{"formula": "ordered AlTa0.5Nb0.5O4", "sg": "Imm2, no. 44", "xc": "PBEsol", "hole mass (harmonic mean over directions) [m_e]": 1.783}
{"formula": "WMoO6", "sg": "Pmma", "xc": "PBE", "formation energy [eV/atom]": -2.06}
{"formula": "ordered Al0.5Ga0.5BAs2", "sg": "P-42m, no. 111", "xc": "MACE-MPA-0 (machine-learned potential)", "bulk modulus [GPa]": 79}
{"formula": "ZrBeSi", "sg": "P63/mmc", "case": "+1.5% biaxial strain in the (10-10) plane, other dimensions held", "xc": "revTPSS", "energy relative to the unstrained cell [meV/atom]": 6.809, "mean in-plane stress, positive in tension [GPa]": 5.025}
{"formula": "Bi2Rh", "sg": "P21/c, no. 14", "xc": "HSE06", "calculated band gap [eV]": 0.00, "measured": "Bi2Rh (phase not stated): band gap = 0 eV (a metal, no gap)"}
{"formula": "PtTi3Ge4", "sg": "Pm, no. 6", "xc": "MS2", "density of states within about 0.2 eV of the Fermi level [states/eV per atom]": 0.475}
{"formula": "RbC8", "sg": "P6/mmm", "xc": "LDA", "density of states within about 0.2 eV of the Fermi level [states/eV per atom]": 0.240}
{"formula": "Al8Cu2NiTi", "sg": "P422, no. 89", "case": "(110) biaxial strain, ε = +2.4%", "xc": "PBEsol", "strain normal to the (110) plane [%]": -2.394}
{"formula": "In4P3Sb", "sg": "Amm2", "case": "+2.4% uniaxial strain along [010]", "xc": "PBE", "volume [Å³/atom]": 29.1}
{"formula": "ilmenite-type MnSnO3", "sg": "R-3", "xc": "PBEsol", "lattice constant a [Å]": 5.358, "lattice constant c [Å]": 14.44, "density [g/cm³]": 6.153, "mean distance to the nearest neighbour [Å]": 2.061, "shortest distance from Sn to its first shell of neighbours [Å]": 2.051, "longest distance from Sn to its first shell of neighbours [Å]": 2.130, "measured": "a = 5.359, c = 14.505 Å (diffraction)"}
{"formula": "Ba2HfVO6", "sg": "P4/mmm", "xc": "PBE+U", "density of states within about 0.2 eV of the Fermi level [states/eV per atom]": 0.187, "spin polarisation near the Fermi level [%]": 100, "largest spin moment on one atom [μB]": 1.173}
{"formula": "GaAlCO", "sg": "R3m, no. 160", "case": "pressure: 20 GPa", "xc": "r²SCAN", "calculated band gap [eV]": 0.00}